First-principles data

According to hybrid DFT (HSE06), La2SeS2 (space group Pnma, orthorhombic) has a cell volume per atom of 26.3 A^3/atom.
At the r²SCAN+rVV10 level, CoMnS2 (space group R3m, rhombohedral) shows a cell volume per atom of 19.2 A^3/atom.
According to DFT (r2SCAN), PtCu2Zn5 (space group I4/mmm, tetragonal) has a cell volume per atom of 13.2 A^3/atom.
At the DFT (PBE) level, Li9VAs4 (space group Cmm2, orthorhombic) shows a cell volume per atom of 16.1 A^3/atom.
According to r²SCAN+rVV10, Ta3N2S2 (space group P6_3/mmc, hexagonal) has a cell volume per atom of 13.9 A^3/atom.
According to r²SCAN+rVV10, CsRb3Cl4 (space group R-3m, rhombohedral) has a cell volume per atom of 30.7 A^3/atom.
According to DFT (PBE), La2O2(CO3) (space group Cmcm, orthorhombic) has a cell volume per atom of 14.6 A^3/atom.
According to r²SCAN+D4, LaVON2 (space group Pma2, orthorhombic) has a cell volume per atom of 12.2 A^3/atom.
At the DFT (r2SCAN) level, Mn4NiBi4 (space group P6_3/mmc, hexagonal) shows a cell volume per atom of 22.0 A^3/atom.
According to DFT (r2SCAN), Hf2BeP2 (space group P6_3/mmc, hexagonal) has a cell volume per atom of 15.1 A^3/atom.
According to DFT (PBE), CrS2 (space group Pnnm, orthorhombic) has a cell volume per atom of 16.1 A^3/atom.
At the DFT (r2SCAN) level, ErAuIn (space group P-62m, hexagonal) shows a cell volume per atom of 22.2 A^3/atom. Experimentally, ErAuIn (P-62m) has a volume of 21.80 Å³/atom (diffraction).